Calculations on tetragonal Co3Cu3FeNb (P-4m2) with GGA-PBEsol yield an a of 3.585 Å, a unit-cell parameter c of 7.218 Å, a theoretical density of 9.241 g/cc and a mean distance to the closest neighbouring atom of 2.504 Å.
Calculations on a sheet of Mo2S3Se (on the lattice of Sn2S3Se) with LDA yield a calculated bandgap of 0.0 eV.
With GGA-PBE, we obtain for tetragonal AlLa2MnO6 (P4/mmm) (external pressure of 8 GPa) (remark: doubtful: the average over energy may be far from the value at the Fermi level itself, and can even change the other way) a density of states N(E) averaged over approximately EF ± 0.2 eV of 0.195 states/eV per atom and a degree of spin polarisation around EF of -42.63 %.
Calculations on a sheet of BiSbI6 (+1.6% biaxial strain in its plane) with WC yield a CBM depth below vacuum of 4.0 eV.
With GGA-PBEsol, we obtain for monoclinic GeN4Si2 (Pm) an electron effective mass m* of 0.42 mₑ.
Calculations on GeYSb3Te7 (P3m1) with TPSS (remark: doubtful: it includes the strain energy of another functional's geometry) yield a formation enthalpy of -0.4 eV atom⁻¹.
When SrRuO3 (Pnma) at ambient pressure is measured, the ordered moment is 1.4 μB (for Ru, neutron powder diffraction). With HSE, we obtain for cubic SrRuO3 (Pm-3m) (at 7.5 GPa) a maximum local spin moment of 1.097 μ_B.
With GGA-PBEsol, we obtain for Ti3NiSi4 (Pm) (at 2.5 GPa) an atomic volume of 13 Å^3/atom.
Calculations on trigonal ordered Sn0.125Ge0.875 (P3m1) with GFN1-xTB (tight binding) yield an atomic volume of 25 Å^3/atom.
Calculations on Hf2S3O (P21) (-0.8% biaxial strain in the (100) plane) with PET-MAD-S 1.6 (machine-learned potential) yield an atomic volume of 19 Å^3/atom.
Measurements on Ga0.75Al0.25N (alloy, P63mc) find a band gap of 3.95 eV (film, 106 nm, 300 K, spectroscopic ellipsometry). Calculations on trigonal ordered Ga0.75Al0.25N (P3m1) with PBE+D3(BJ) yield a calculated direct band gap of 2.457 eV.
Calculations on cubic AsO6Pb2Ta (Fm-3m) with GGA-PBE yield an electron effective mass m* of 0.31 mₑ.
Measurements on CrSi2 (P6422) find a hole mass of 5 m_e (C40, density-of-states, approximate). Calculations on CrSi2 (P6422) with r²SCAN yield a direction-averaged hole mass mh (harmonic mean) of 1.145 mₑ.
Calculations on Mg2SnSiN4 (C2) with r²SCAN yield an atomic volume of 12 Å^3/atom.
Calculations on LiInO2 (I41/amd) (at 5 GPa) with GGA-PBEsol yield a static dielectric constant of 19.
With MACE-MPA-0 (machine-learned potential), we obtain for LiHfZr2 (Pmm2) (-0.75% uniaxial strain along [001]) an atomic volume of 21 Å^3/atom.
Calculations on monoclinic ordered W0.5Mo0.5O3 (P21) ((001)-plane biaxial strain: +2%, cell clamped out of plane) with PBE0@PBE yield a calculated direct band gap of 3.478 eV.
As measured, CoPt (CuAuI type, P4/mmm) has an ordered moment of 1.6 μB (for Co, ordered). With GGA-PBEsol, we obtain for hexagonal CoPt (P63/mmc) (antiferromagnetic order between adjacent (0001) planes) a density of states N(E) averaged over approximately EF ± 0.4 eV of 1.474 states/eV per atom, a maximum local spin moment of 1.859 μ_B and an energy relative to the ferromagnetically initialized state of 125.9 meV per Co atom.
With GGA-PBEsol, we obtain for tetragonal FeMnPt6 (P4/mmm) a formation enthalpy of -0.2 eV atom⁻¹.
Calculations on trigonal MgSe4Y2 (P3m1) (external pressure of 1.5 GPa) with GGA-PBEsol yield an a of 4.615 Å, a unit-cell parameter c of 11.80 Å, a theoretical density of 3.951 g/cc, a mean distance to the closest neighbouring atom of 2.597 Å and a mean first-shell distance ⟨R⟩ for the Mg site of 2.431 Å.
With LDA, we obtain for rhombohedral Hf3SSe5 (R3) an electron effective mass m* of 0.45 mₑ.
With PET-OMAD-S (machine-learned potential), we obtain for tetragonal Ge3STe2 (I4/mmm) an elastic stiffness c44 of 19.38 GPa, a Poisson's ratio (Voigt–Reuss–Hill average) of 0.241, a longitudinal wave speed cL in a polycrystal of 4.102 km/s, a transverse sound velocity vt of the polycrystalline aggregate of 2.396 km/s and a θD from the mean sound velocity of 275.9 K.
With HSE06@PBE, we obtain for a 2D form of AlCl3 (in-plane strain: +2%, biaxial) a calculated bandgap of 7.0 eV.
Calculations on cubic ordered Al0.75Ga0.25As (P-43m) (-0.75% (111) biaxial strain) with revPBE+D3(BJ) yield an E_strain of 0.466 meV per atom and a half-trace of the in-plane stress tensor (compression negative) of -1.384 GPa.
Calculations on triclinic GeN2OSi (P1) (P1-ordered, unlike-pair fraction 52%) with SevenNet-0 (machine-learned potential) yield a formation enthalpy of -1.1 eV atom⁻¹.
Calculations on rhombohedral COY2 (R-3m) with TPSS (remark: doubtful) yield a density of states N(E) averaged over approximately EF ± 0.2 eV of 0.127 states/eV per atom.
Calculations on trigonal ordered CuIn0.5Al0.5O2 (P-3m1) (at the lattice parameters of Cu2InGaO4) with MS2 yield a calculated direct band gap of 1.462 eV.
With vdW-DF2, we obtain for orthorhombic Mg4PbSe5 (Imm2) (remark: doubtful) an electron effective mass m* of 0.76 mₑ.
With optB88-vdW, we obtain for cubic ordered Si0.5Sn0.5 (F-43m) an elastic stiffness c44 of 46.34 GPa, a Poisson's ratio (Voigt–Reuss–Hill average) of 0.208, a Vickers hardness predicted by an empirical model of 5.704 GPa, a longitudinal wave speed cL in a polycrystal of 4.883 km/s, a transverse sound velocity vt of the polycrystalline aggregate of 2.964 km/s and a θD from the mean sound velocity of 319.8 K.
Calculations on orthorhombic NaNiO2 (Cmcm) (ferromagnetic configuration) with GGA-PBEsol yield a magnetic moment per atom of 0.2 μ_B/atom.
Calculations on cubic AgAu2Ni (F-43m) with GGA-PBEsol (remark: doubtful) yield a density of states N(E) averaged over approximately EF ± 0.2 eV of 0.483 states/eV per atom.
Calculations on monoclinic N2OSiTi (Cc) (+1% strain along [001], no Poisson relaxation) with GGA-PBEsol yield a mean distance to the closest neighbouring atom of 1.712 Å, a min. Ti–1NN distance of 1.810 Å and a maximum first-shell bond length around titanium of 1.932 Å.